compound; space group; case; method; result; observed
FePd4; I4/m; (231) surface; r²SCAN; surface energy per unit area 1.71 J m⁻²; -
TiV5; C2/m; (20-1) surface; GGA-PBEsol; surface energy per unit area 2.46 J m⁻²; -
Th2Al2C3; Pnnm; (021) surface; r²SCAN; surface energy per unit area 1.53 J m⁻²; -
SrZrTeO6; P312; -; r²SCAN; "density 5.00 g/cm³; E_hull (compound itself excluded from the hull) 24 meV/atom; atomization energy per atom 5.51 eV atom⁻¹"; -
B20 CoSi; P213; -; r²SCAN; "density 6.86 g/cm³; E_hull (compound itself excluded from the hull) -104 meV/atom; atomization energy per atom 5.18 eV atom⁻¹; density of states at the Fermi level 0.14 per eV per atom"; density = 6.65 g/cm³ (cubic)
Mg2MnTa2O8; C2/c; transition: Néel; HSE06 fit to orders; "mean-field Néel temperature T_N from HSE06 energy mapping 25 K; Curie-Weiss temperature from HSE06 energy mapping -30 K; magnon bandwidth from HSE06 energy mapping 2 meV; spin-wave velocity vsw from exchange constants fitted to magnetic orders in HSE06 0.9 km s⁻¹"; -
rock-salt MnN; Fm-3m; -; r²SCAN; bulk modulus 204 GPa; MnN (I4/mmm): bulk modulus = 173 GPa (powder, X-ray diffraction in a diamond anvil cell)
Fe4Ni; C2/m; -; GGA-PBEsol; "largest atomic magnetic moment 1.53 μB; volume magnetization μ0M 0.00 T; absolute value of the spin polarization at EF 0.00 %"; Fe0.8Ni0.2 (alloy): saturation moment per atom = 2.22 μB